{"compound": "Cs2O", "space_group": "Pnnm", "expt.": "Cs2O (R-3m): volume 33.10 Å³/atom (diffraction)", "method": "r²SCAN+rVV10", "volume per atom [Å3/atom]": 31}
{"compound": "Mg3Tm", "space_group": "R-3m", "method": "PBE", "volume per atom [Å3/atom]": 25}
{"compound": "FeCs4S5", "space_group": "P-1", "method": "r²SCAN+rVV10", "volume per atom [Å3/atom]": 36}
{"compound": "CrCa2O3", "space_group": "Immm", "method": "HSE06", "volume per atom [Å3/atom]": 13}
{"compound": "CdTe", "space_group": "P63/mmc", "expt.": "CdTe (F-43m): volume 34.01 Å³/atom (diffraction)", "method": "r²SCAN+rVV10", "volume per atom [Å3/atom]": 28}
{"compound": "Ir2Gd2K3O8", "space_group": "P2", "method": "r2SCAN", "volume per atom [Å3/atom]": 15}
{"compound": "LiBC2", "space_group": "C2", "method": "r2SCAN", "volume per atom [Å3/atom]": 8}
{"compound": "YFe2O4", "space_group": "P2/m", "method": "r²SCAN+U", "volume per atom [Å3/atom]": 13}
{"compound": "CdMg2P2", "space_group": "P-3m1", "method": "r²SCAN+rVV10", "volume per atom [Å3/atom]": 20}
{"compound": "Ni2Ta2BP", "space_group": "Pmn21", "system": "no spin", "method": "PBE", "volume per atom [Å3/atom]": 12}
{"compound": "AsSeI", "space_group": "P3m1", "expt.": "AsSeI (P21/c): volume 30.09 Å³/atom (diffraction)", "method": "r2SCAN", "volume per atom [Å3/atom]": 30}
{"compound": "SrPtAs", "space_group": "P63/mmc", "method": "r²SCAN+rVV10", "volume per atom [Å3/atom]": 23}
{"compound": "Mn2GeSe4", "space_group": "I-42m", "expt.": "Mn2GeSe4 (Pnma): volume 23.35 Å³/atom (diffraction)", "method": "r2SCAN", "volume per atom [Å3/atom]": 26}
{"compound": "CrP2O7", "space_group": "P21", "method": "r2SCAN", "volume per atom [Å3/atom]": 12}
{"compound": "FeGe3O8", "space_group": "Pmmm", "method": "r²SCAN+U", "volume per atom [Å3/atom]": 10}
{"compound": "Ca4Mg4Co3H19", "space_group": "R3", "method": "r2SCAN", "volume per atom [Å3/atom]": 10}
{"compound": "KYbSi2O6", "space_group": "C2/c", "method": "r2SCAN", "volume per atom [Å3/atom]": 13}
{"compound": "LuRbCs2Cl6", "space_group": "Fm-3m", "method": "r2SCAN", "volume per atom [Å3/atom]": 36}
{"compound": "Cd2Ba6Li2S9", "space_group": "P3m1", "method": "r²SCAN+rVV10", "volume per atom [Å3/atom]": 28}
{"compound": "H3PO4", "space_group": "R3", "expt.": "H3PO4 (P212121): volume 9.15 Å³/atom (295 K, diffraction)", "method": "r2SCAN", "volume per atom [Å3/atom]": 11}
{"compound": "NiLaAs", "space_group": "P-6m2", "method": "PBE", "volume per atom [Å3/atom]": 21}
{"compound": "FeLa3SrN4", "space_group": "P4/nmm", "method": "r2SCAN", "volume per atom [Å3/atom]": 18}
{"compound": "MoLiRbO4", "space_group": "Cc", "method": "r2SCAN", "volume per atom [Å3/atom]": 18}
{"compound": "SnHf3", "space_group": "Pm-3m", "method": "r2SCAN", "volume per atom [Å3/atom]": 22}
{"compound": "BaCu2Mn2S4", "space_group": "P2/m", "method": "r2SCAN", "volume per atom [Å3/atom]": 22}
{"compound": "Al2Fe3Mn3C", "space_group": "R3m", "method": "r2SCAN", "volume per atom [Å3/atom]": 12}
{"compound": "CrHSeS", "space_group": "I41md", "method": "PBE", "volume per atom [Å3/atom]": 18}
{"compound": "CrMnRbF6", "space_group": "Imma", "method": "PBE", "volume per atom [Å3/atom]": 16}
{"compound": "TaBaO2N", "space_group": "Pmma", "method": "PBE", "volume per atom [Å3/atom]": 14}
{"compound": "pyrargyrite (Ag3SbS3)", "space_group": "R3c", "expt.": "volume 21.91 Å³/atom (diffraction)", "method": "r2SCAN", "volume per atom [Å3/atom]": 23}
{"compound": "Be2ZnAs2", "space_group": "P-3m1", "method": "r2SCAN", "volume per atom [Å3/atom]": 15}
{"compound": "B5H9", "space_group": "I4mm", "expt.": "volume 9.85 Å³/atom (diffraction)", "method": "r²SCAN+rVV10", "volume per atom [Å3/atom]": 9}